{"formula": "Cs2CaCd2Se4", "sg": "No. 12", "xc": "PBEsol", "volume [Å³ per atom]": 31}
{"formula": "VZrS3Te", "sg": "No. 156", "case": "in the HfZrS3Te lattice", "xc": "rVV10", "mean distance to the nearest neighbour [Å]": 2.575, "mean distance from the V site to its 3 nearest neighbours [Å]": 2.393}
{"formula": "GaAl2N3", "sg": "No. 44", "case": "+2% biaxial strain in (001), no Poisson relaxation", "xc": "HSE06", "computed smallest direct gap [eV]": 4.298, "expt.": "GaAl2N3 (alloy, P63mc): band gap 4.87 eV (film, optical transmittance and reflectance)"}
{"formula": "Au2CoSnS4", "sg": "No. 121", "xc": "AM05", "remark": "doubtful: it includes the strain energy of another functional's geometry", "formation energy [eV per atom]": -0.1}
{"formula": "Cd3Hg2SSe4", "sg": "No. 160", "xc": "HISS", "computed band gap [eV]": 0.9}
{"formula": "marcasite-type RuTe2", "xc": "PBEsol+DMFT", "largest lasting moment of a d shell in the paramagnet [μB]": 0.018, "largest instantaneous moment of a d shell [μB]": 1.327}
{"formula": "Sr2HfZrO6", "sg": "No. 8", "xc": "SevenNet-0 (machine-learned potential)", "transverse speed of sound in a polycrystal [km/s]": 2.725, "elastic Debye temperature [K]": 363.1}
{"formula": "NbPt", "sg": "No. 10", "case": "in the NbCu lattice", "xc": "PBEsol", "density of states within about 0.2 eV of the Fermi level [states/eV per atom]": 0.501}
{"formula": "IrAgCu2Al4", "sg": "Cmm2", "xc": "r²SCAN", "density [g/cm³]": 7.962, "mean distance to the nearest neighbour [Å]": 2.582, "lattice constant a [Å]": 5.382, "lattice constant b [Å]": 7.801, "lattice constant c [Å]": 5.316, "mean distance from the Ag site to its 14 nearest neighbours [Å]": 2.838}
{"formula": "YCrF6", "sg": "No. 148", "xc": "HSE06", "remark": "without LO-TO splitting", "highest zone-center phonon frequency [cm⁻¹]": 649}
{"formula": "Pd6SnPb", "sg": "No. 225", "xc": "PBEsol", "computed band gap [eV]": 0.0}
{"formula": "GdSnS", "sg": "No. 129", "xc": "r²SCAN", "net magnetic moment [μB per atom]": 2.4}
{"formula": "AlB3P2Sb2", "sg": "No. 35", "case": "under an applied pressure of 6 GPa", "xc": "PET-MAD-S 1.6 (machine-learned potential)", "remark": "without LO-TO splitting", "highest zone-center phonon frequency [cm⁻¹]": 670}
{"formula": "TaRh2", "sg": "No. 2", "xc": "HSE06", "density of states within about 0.4 eV of the Fermi level [states/eV per atom]": 0.418}
{"formula": "GeSb2S2Te2", "sg": "No. 160", "case": "shear strain of +2.4% between the [11-20] and [0001] directions", "xc": "r²SCAN+rVV10", "lowest optical phonon at the zone centre (negative if imaginary) [cm⁻¹]": 23.90}
{"formula": "V4ZrS5Se5", "sg": "No. 156", "xc": "r²SCAN", "remark": "doubtful: it includes the strain energy of another functional's geometry", "formation energy [eV per atom]": -1.0}